Simulation summary

Calculations on ordered PtSe1.5Te0.5 in P3m1 ((0001) biaxial strain, ε = -2.4%) with LDA yield a density of states within about 0.2 eV of the Fermi level of 0.548 states/eV per atom.
With LDA, we obtain for MnFe7 in P2/m a density of states within about 0.2 eV of the Fermi level of 1.104 states/eV per atom, a spin polarisation near the Fermi level of 41.97 % and a largest spin moment on one atom of 2.184 μB.
In the lab, unstrained CuMnO2 (C2/m) shows an ordered moment of 3.03 μB (for Mn, 4 K, neutron powder diffraction). With PBEsol, we obtain for CuMnO2 in C2/m (shear strain of +3.6% between the [001] and [010] directions) (remark: not the ground state) a density of states within about 0.2 eV of the Fermi level of 0.110 states/eV per atom, a spin polarisation near the Fermi level of 38.41 %, a largest spin moment on one atom of 3.630 μB, an energy relative to the unstrained cell of 1.354 meV/atom and a shear stress of 1.058 GPa.
Calculations on Sn in Fm-3m with PBEsol+SOC yield a density of states within about 0.2 eV of the Fermi level of 0.528 states/eV per atom and a mean Fermi velocity of 14.88 10⁵ m/s.
With PBE, we obtain for Ti2NbCN2 in P-3m1 (biaxially strained by -4.5% in the (0001) plane, cell otherwise fixed) (remark: doubtful: the k-mesh, or the interpolation on it, may be too coarse) a density of states within about 0.2 eV of the Fermi level of 0.337 states/eV per atom.
With PBE+rVV10L, we obtain for RuVO3 in R3c (remark: not the ground state) a density of states within about 0.2 eV of the Fermi level of 0.737 states/eV per atom and a largest spin moment on one atom of 0.933 μB.
Calculations on AsSe in Fm-3m with LDA (remark: doubtful) yield a density of states within about 0.2 eV of the Fermi level of 0.586 states/eV per atom and a mean Fermi velocity of 13.44 10⁵ m/s.
Calculations on Au3Cu3Sn2 in R-3m with PW91 yield a density of states within about 0.2 eV of the Fermi level of 0.262 states/eV per atom.
Calculations on InGa4PSb4 in R3m ((10-10) biaxial strain, ε = +3%) with vdW-DF-cx yield a density of states within about 0.2 eV of the Fermi level of 0.078 states/eV per atom.
With PBE, we obtain for La2MnCoSi2 in P-4m2 ((001) biaxial strain, ε = -1%) a density of states within about 0.2 eV of the Fermi level of 0.881 states/eV per atom, a spin polarisation near the Fermi level of -51.39 %, a largest spin moment on one atom of 1.354 μB, an energy relative to the unstrained cell of 1.222 meV/atom and a mean in-plane stress, positive in tension of -1.167 GPa.
With PBEsol, we obtain for TaW in Cmme a density of states within about 0.2 eV of the Fermi level of 0.699 states/eV per atom and a mean Fermi velocity of 5.921 10⁵ m/s.
With r2SCAN, we obtain for Hf2NbO6 in P-3m1 a density of states within about 0.2 eV of the Fermi level of 0.694 states/eV per atom.